According to PET-OMat-S (machine-learned potential), InGaPSb (No. 156) (biaxially strained by -1.2% in the (0001) plane) has a lowest optical phonon at the zone centre (negative if imaginary) of 43.00 cm⁻¹.
According to GGA-PBE, Zn2SnSiO6 (R3) (-1.2% biaxial strain in the (0001) plane) has an energy relative to the unstrained cell of 3.838 meV/atom and a mean in-plane stress, positive in tension of -4.917 GPa.
According to PBEsol0, hexagonal-diamond Ge (P63/mmc) (+2.4% shear strain between [11-20] and [0001]) (remark: doubtful: the step to a band edge, which was taken from another method's bands, may not hold here) has a calculated band gap of 0.00 eV.
According to r²SCAN, GeTiO4 (Cmmm) has a mean electron mass of 0.64 electron masses.
At the r²SCAN level, SrTlMnO3 (No. 64) shows a net moment of 0.67 μB per atom.
According to GLLB-SC, cubic perovskite CsSnBr3 (biaxially strained by +1% in the (110) plane) has a calculated smallest direct gap of 1.188 eV.
According to r²SCAN, Pb2TiMoO6 (P4/mmm) (on the lattice of Ba2TiMoO6) has a calculated band gap of 0.00 eV.
At the GGA-PBEsol level, NbN (P63mc) (at 6 GPa) shows a change in volume of -2.446 %.
In experiments on unstrained PbS (halite, Fm-3m), the hole mass is 0.1 m_e (density-of-states). At the rev-vdW-DF2 level, PbS (No. 63) (keeping the SnS lattice) (remark: doubtful) shows a hole mass (harmonic mean over directions) of 0.241 m_e.
According to r²SCAN, Sr2HfRuO6 (C2/m) (+3% biaxial strain in the (001) plane) has a longest distance from Sr to its first shell of neighbours of 3.099 Å and a strain normal to the (001) plane of -2.871 %.
At the GGA-PBEsol level, Si2GeN4 (No. 11) shows a hole mass (harmonic mean over directions) of 1.115 m_e.
According to GGA-PBE, Co2NI (No. 156) has a density of states within about 0.2 eV of the Fermi level of 1.070 states/eV per atom, a mean Fermi velocity of 2.094 10⁵ m/s and a largest spin moment on one atom of 0.001 μB.
At the GGA-PBEsol level, KYPdO3 (No. 44) shows a density of 5.718 g/cm³, a mean distance to the nearest neighbour of 2.104 Å, a lattice constant a of 3.405 Å, a lattice constant b of 3.925 Å, a lattice constant c of 12.27 Å and a mean distance from the Pd site to its 4 nearest neighbours of 2.018 Å.
At the r²SCAN level, CuAgInSn (No. 156) (biaxially strained by +2% in the (10-10) plane) shows a density of states within about 0.2 eV of the Fermi level of 0.363 states/eV per atom and a mean Fermi velocity of 9.797 10⁵ m/s.
At the r²SCAN level, Mg8SnSiGe2 (I4/mmm) shows a hole mass (harmonic mean over directions) of 0.200 m_e.
According to LDA, Pb4SnSe5 (No. 139) has a volume of 27.2 Å³ per atom.
As measured, unstrained BN (hexagonal layered (h-BN), P63/mmc) has a highest zone-centre phonon of 1365 cm⁻¹ (powder, Raman spectroscopy). According to LDA, BN (No. 42) (-3% uniaxial deformation along [001]) (remark: without LO-TO splitting) has a top optical phonon of 1497 cm⁻¹.
At the r²SCAN level, hexagonal Laves phase YOs2 (biaxially strained by -4.5% in the (0001) plane) shows a volume of 17.0 Å³ per atom.
According to GGA-PBEsol, ScGa2AlO6 (No. 8) has a calculated band gap of 3.24 eV.
According to GGA-PBE, ZrMoC2 (No. 166) (at p = 9 GPa) has a volume of 11.2 Å³ per atom.
According to MACE-MPA-0 (machine-learned potential), Na2MgCd (P63/mmc) (+3% uniaxial strain along [1-100]) (remark: without LO-TO splitting) has a top optical phonon of 185 cm⁻¹.
According to GGA-PBEsol, TiTaO4 (No. 65) has a volume of 11.1 Å³ per atom.
According to GGA-PBE, HgZnSn2O6 (No. 146) (biaxially strained by +1.2% in the (0001) plane) has a lattice constant a of 5.589 Å, a lattice constant c of 14.55 Å, a density of 7.586 g/cm³, a mean distance to the nearest neighbour of 2.109 Å, a shortest distance from O to its first shell of neighbours of 2.084 Å and a longest distance from O to its first shell of neighbours of 2.381 Å.
According to GGA-PBEsol, Mg2SnSe3 (No. 71) has a lowest optical phonon at the zone centre (negative if imaginary) of 73.80 cm⁻¹.
At the GGA-PBEsol level, GeSiO4 (Cmmm) (-2% uniaxial strain along [100]) shows a longest distance from Si to its first shell of neighbours of 1.809 Å and a mean transverse strain of 0.283 %.
At the PBE+D3(BJ) level, Bi2O2Te (I4/mmm) shows a density of states within about 0.2 eV of the Fermi level of 0.037 states/eV per atom.
At the PET-MAD-S 1.6+D3(BJ) (machine-learned potential) level, Y2ScInN4 (R-3m) (+3% biaxial strain in the (10-10) plane) shows a volume of 13.7 Å³ per atom.
At the LDA level, MgB2H8 (No. 102) (biaxially strained by -1% in the (100) plane) shows a mean electron mass of 0.51 electron masses.
At the MACE-MPA-0 (machine-learned potential) level, Li2PdO2 (No. 12) shows an energy of formation of -1.25 eV per atom.
According to GGA-PBE, Sc3Ru2 (No. 176) has a bulk modulus of 103 GPa.
At the GGA-PBE level, FePtPdNi (No. 47) shows a net moment of 1.18 μB per atom.
At the r²SCAN level, VNbMo2O10 (No. 99) shows a density of states within about 0.4 eV of the Fermi level of 0.202 states/eV per atom, a spin polarisation near the Fermi level of -27.67 % and a largest spin moment on one atom of 0.800 μB.